Computed values

r2SCAN+U gives K2Fe(SO4)2·2H2O (P-1) (remark: without LO-TO splitting) an ω_max(Γ) of 3629 cm⁻¹. r2SCAN predicts that orthorhombic N5NbSr5 (No. 57) (remark: without LO-TO splitting) has an ω_max(Γ) of 774 cm⁻¹. r2SCAN predicts that orthorhombic BeCdO2 (No. 33) (remark: without LO-TO splitting) has an ω_max(Γ) of 797 cm⁻¹. r2SCAN predicts that AgNO3 (R3m) (remark: has imaginary modes; without LO-TO splitting) has an ω_max(Γ) of 1331 cm⁻¹. r2SCAN predicts that orthorhombic CaMgPt (No. 62) (remark: without LO-TO splitting) has an ω_max(Γ) of 268 cm⁻¹. r2SCAN gives monoclinic Bi2O2S (No. 15) (remark: has imaginary modes; without LO-TO splitting) an ω_max(Γ) of 490 cm⁻¹. r2SCAN predicts that Sc2Se3 (P-31c) (remark: without LO-TO splitting) has an ω_max(Γ) of 313 cm⁻¹. r2SCAN gives trigonal CuS2Sc (No. 156) (remark: without LO-TO splitting) an ω_max(Γ) of 371 cm⁻¹. r2SCAN gives cubic RuSSe (No. 198) (remark: without LO-TO splitting) an ω_max(Γ) of 368 cm⁻¹. When O4Sn3 (monoclinic, P21/c) is measured, the highest zone-centre phonon is 700 cm⁻¹ (film, 295 K, Raman). r2SCAN gives tetragonal O4Sn3 (No. 135) (remark: without LO-TO splitting) an ω_max(Γ) of 622 cm⁻¹. r2SCAN+rVV10 predicts that tetragonal AgInSe4Sn (No. 82) (remark: without LO-TO splitting) has an ω_max(Γ) of 239 cm⁻¹. r2SCAN gives orthorhombic AuLa4LiO8 (No. 65) (remark: without LO-TO splitting) an ω_max(Γ) of 612 cm⁻¹. Experimentally, InO4V (Cmcm) has a highest zone-centre phonon of 918 cm⁻¹ (Raman). r2SCAN predicts that orthorhombic InO4V (No. 30) (remark: without LO-TO splitting) has an ω_max(Γ) of 883 cm⁻¹. r2SCAN predicts that monoclinic Cu2Ga2SSe3 (No. 5) (remark: without LO-TO splitting) has an ω_max(Γ) of 327 cm⁻¹. r2SCAN predicts that orthorhombic InNbO8Te2 (No. 29) (remark: without LO-TO splitting) has an ω_max(Γ) of 922 cm⁻¹. r2SCAN+U gives Cl8CoLi6 Suzuki phase (remark: without LO-TO splitting) an ω_max(Γ) of 402 cm⁻¹. r2SCAN gives tetragonal Ba5O21Tm8Zn4 (No. 87) (remark: without LO-TO splitting) an ω_max(Γ) of 613 cm⁻¹. r2SCAN predicts that tetragonal CaCu2O4Sr (No. 139) (remark: has imaginary modes; without LO-TO splitting) has an ω_max(Γ) of 553 cm⁻¹. r2SCAN gives Gd3Lu13O24 (C2) (remark: without LO-TO splitting) an ω_max(Γ) of 609 cm⁻¹. r2SCAN predicts that CuH (P63mc) (remark: without LO-TO splitting) has an ω_max(Γ) of 1174 cm⁻¹. r2SCAN+U predicts that monoclinic MnO4Ta (No. 13) (remark: has imaginary modes; without LO-TO splitting) has an ω_max(Γ) of 800 cm⁻¹. r2SCAN gives hexagonal Be3O4Sr (No. 190) (remark: without LO-TO splitting) an ω_max(Γ) of 1004 cm⁻¹. r2SCAN+rVV10 predicts that RbTl4Cl5 (Immm) (remark: has imaginary modes; without LO-TO splitting) has an ω_max(Γ) of 156 cm⁻¹. r2SCAN predicts that monoclinic HfO6Se2 (No. 14) (remark: without LO-TO splitting) has an ω_max(Γ) of 937 cm⁻¹. r2SCAN+rVV10 predicts that cubic AlCr4CuTe8 (No. 216) (remark: without LO-TO splitting) has an ω_max(Γ) of 304 cm⁻¹. r2SCAN gives monoclinic Cu2P7 (No. 12) (remark: without LO-TO splitting) an ω_max(Γ) of 503 cm⁻¹. r2SCAN+U gives CoFeCrO4 (Imma) (remark: without LO-TO splitting) an ω_max(Γ) of 699 cm⁻¹. r2SCAN gives orthorhombic EuF10K5Li2 (No. 62) (remark: without LO-TO splitting) an ω_max(Γ) of 616 cm⁻¹. r2SCAN gives cubic Al8La7O24Sc (No. 221) (remark: has imaginary modes; without LO-TO splitting) an ω_max(Γ) of 813 cm⁻¹. r2SCAN predicts that Hf(AsO4)F (C2/m) (remark: without LO-TO splitting) has an ω_max(Γ) of 970 cm⁻¹. r2SCAN predicts that NaAgMoO4 (Pnma) (remark: without LO-TO splitting) has an ω_max(Γ) of 901 cm⁻¹. r2SCAN+rVV10 predicts that monoclinic K2MnP2S6 (No. 14) (remark: without LO-TO splitting) has an ω_max(Γ) of 608 cm⁻¹.